DFT results

DFT-PBEsol gives BaLaMn2S5 in P4/mmm a volume of 21 Å³/atom.
DFT-r2SCAN predicts that Ta$_4$IrRhAl$_6$ in P$\bar{3}$m1 has a volume of 15 Å³/atom.
PET-OMat-S (machine-learned potential) predicts that GaBi (gallium bismuthide) in I4/m has a volume of 27 Å³/atom.
PET-OMat-S (machine-learned potential) predicts that rutile MoO2 in P42/mnm (-1.5% biaxial strain in the (110) plane) has a volume of 12 Å³/atom. Experiment gives unstrained MoO2 (P42/mnm) a volume of 11.02 Å³/atom (diffraction).
DFT-r2SCAN predicts that Nb$_2$CoNi$_3$ in Cmmm has a volume of 13 Å³/atom.
DFT-PBEsol predicts that FePd$_2$Mn$_5$ in I4/mmm (under 1.5 GPa pressure) (remark: doubtful) has a volume of 12 Å³/atom.
SCAN+rVV10 predicts that GeAs$_4$STe$_6$ in P$\bar{3}$m1 has a volume of 26 Å³/atom.
rVV10 predicts that Ag$_2$PdHg$_2$Cl$_8$ in C2/m has a volume of 26 Å³/atom.